DFT results

DFT-LDA gives rock-salt TmAs a unit cell dimension a of 5.594 angstrom. As measured, it has a = 5.711 Å (NaCl type). r²SCAN predicts that orthorhombic Au3 Ho1 [Pmmn, no. 59] has a unit cell dimension a of 5.001 angstrom, a cell length b of 6.136 angstrom and a c-axis length of 5.089 angstrom. When it is measured, a = 4.966, b = 6.06, c = 5.086 Å (diffraction, on the paper's own axes). optB88-vdW predicts that cubic La3 Te4 [I-43d, no. 220] has a computed Eg of 0.00 eV. MACE-MPA-0 (a learned potential that was trained on PBE), at its own relaxed structure and not DFT's gives tetragonal SrC2 a V/N of 18.9 A^3/atom. As measured, it has a volume of 19.09 Å³/atom (diffraction). SCAN predicts that rhombohedral Sb2Te3 has a V/N of 33.9 A^3/atom. Experimentally, it has a volume of 31.97 Å³/atom (302 K, diffraction). LC-ωPBE predicts that BiTeI [P3m1] (on the r2SCAN+rVV10 structure) has a computed Eg of 5.50 eV. In the lab, it shows an optical gap of 0.45 eV (295 K, indirect edge, includes participating phonon energy, absorption edge). HSE06+D3 predicts that monoclinic Ni1 O4 W1 [P2/c, no. 13] (remark: D3 may have made this false) has a unit cell dimension a of 4.575 angstrom, a cell length b of 5.635 angstrom, a c-axis length of 4.875 angstrom and a lattice parameter β of 89.86 degrees. In the lab, it shows a = 4.6, b = 5.666, c = 4.912 Å (powder X-ray diffraction, on the paper's own axes). r2SCAN+D3 predicts that tetragonal Ba2 Nb1 O6 Tb1 [I4/m, no. 87] (remark: 4f levels left out) has a computed Eg of 3.62 eV. r2SCANh predicts that orthorhombic ZnSiN2 [Pna2_1, no. 33] (single point on the r2SCAN geometry) has a computed min. direct gap of 4.98 eV. HSE gives γ-Sn3N4 a unit cell dimension a of 8.999 angstrom. In experiments on Sn3N4 (Fd-3m), a = 9.037 Å (powder, neutron diffraction). r²SCAN predicts that zinc-blende AlP has an optical permittivity ε_opt of 7.26. Experimentally, AlP (F-43m) has an electronic permittivity of 7.6 (zincblende, 300 K). optB86b-vdW predicts that K2SO4 [Pnma] has a V/N of 15.3 A^3/atom. In the lab, K2SO4 (Pnma) shows a volume of 15.22 Å³/atom (100 K, diffraction). LC-ωPBE predicts that orthorhombic Ba3 Er2 P4 S16 [Pbcn, no. 60] (single point on the r2SCAN geometry) (remark: 4f levels left out) has a computed min. direct gap of 8.56 eV. revTPSS, Reuss's bound, as under hydrostatic pressure gives smithsonite (ZnCO3) [R-3c] a compression modulus of 121 GPa. In experiments on it, the bulk modulus is 124 GPa. r²SCAN predicts that calcite CaCO3 [R-3c] (on the r2SCAN+rVV10 structure) (remark: of the electrons alone, at long wavelengths) has an optical refractive index of 1.63 and a birefringence magnitude of 0.173. In experiments on it, the refractive index is 1.58 (chalk, powder, average index) and the size of the birefringence is 0.17 (calcite, single crystal, visible light). DFT-LDA gives wurtzite GaN a static εr of 10.0. Experimentally, GaN (P63mc) has a static permittivity of 8.9 (300 K). SCAN predicts that alpha-SnO [P4/nmm, no. 129] has a V/N of 17.6 A^3/atom. In the lab, it shows a volume of 18.13 Å³/atom (296 K, diffraction). rVV10 predicts that titanite-type CaSi2O5 has an isotropic modulus of rigidity of 64.7 GPa, a Young's modulus of a randomly oriented polycrystal of 172 GPa, an isotropic Poisson's ratio of 0.326, a C11 of 249 GPa, a C12 of 84.9 GPa and a C13 of 87.3 GPa. optB86b-vdW predicts that trippkeite (CuAs2O4) has a computed Eg of 0.71 eV. revPBE predicts that monoclinic Cl3 Ga1 [C2/m, no. 12] (remark: it relaxed far from the starting structure) has a V/N of 54.8 A^3/atom. Experimentally, Cl3 Ga1 (C2/m) has a volume of 29.31 Å³/atom (diffraction). PBE0 predicts that trigonal Mn4 Nb2 O9 [P-3c1, no. 165] (remark: of the electrons alone, at long wavelengths) has an optical refractive index of 2.13 and a birefringence magnitude of 0.0761. BEEF-vdW gives rutile FeF2 [P42/mnm] a compression modulus of 88 GPa. Measurements on FeF2 (P42/mnm) find a bulk modulus of 100 GPa (rutile, single crystal, 298 K, isothermal, high-pressure X-ray diffraction). vdW-DF-cx predicts that cubic B6 Ce1 [Pm-3m, no. 221] has an enthalpy of formation of -0.51 eV atom⁻¹. In experiments on it, the formation enthalpy is -351.46 kJ/mol, or -0.52038 eV/atom (298 K). revPBE gives tetragonal Mn15 Si26 [I-42d, no. 122] a unit cell dimension a of 5.513 angstrom and a c-axis length of 65.280 angstrom. In the lab, it shows a = 5.525 Å (298 K). DD-RSH-CAM with spin-orbit coupling predicts that cubic Y2O3 [Ia-3] (on the r2SCAN structure) has a computed min. direct gap of 7.08 eV. Experimentally, it has a band gap of 5.6 eV (approximate value). r2SCAN+D3 predicts that L21 Pd2TiSn has a net magnetic moment μ of 0.00 μ_B/atom. SCAN gives monoclinic Mn1 O3 Si1 [P2_1/c, no. 14] an isotropic modulus of rigidity of 47.2 GPa, a Young's modulus of a randomly oriented polycrystal of 121 GPa, an isotropic Poisson's ratio of 0.284, a C11 of 199 GPa, a C12 of 87.7 GPa and a C13 of 90.0 GPa. PBE+D3 gives chalcopyrite CuAlS2 [I-42d] an enthalpy of formation of -0.82 eV atom⁻¹. OFR2 predicts that half-Heusler TiPtSn [F-43m, no. 216] has an enthalpy of formation of -0.90 eV atom⁻¹. r²SCAN gives black orthorhombic CsPbI3 a unit cell dimension a of 9.065 angstrom, a cell length b of 12.570 angstrom and a c-axis length of 8.571 angstrom. As measured, it has a = 10.45, b = 4.796, c = 17.76 Å (295 K, diffraction, on the paper's own axes). LAK predicts that monoclinic B12 H10 O24 Zn1 [P2_1/c, no. 14] has a V/N of 8.9 A^3/atom. As measured, it has a volume of 8.94 Å³/atom (296 K, diffraction). r2SCAN+rVV10 gives tetragonal I1 K1 O4 [I4_1/a, no. 88] a unit cell dimension a of 5.682 angstrom and a c-axis length of 12.311 angstrom. Measurements on I1 K1 O4 (I41/a) find a = 5.75, c = 12.63 Å (tetragonal).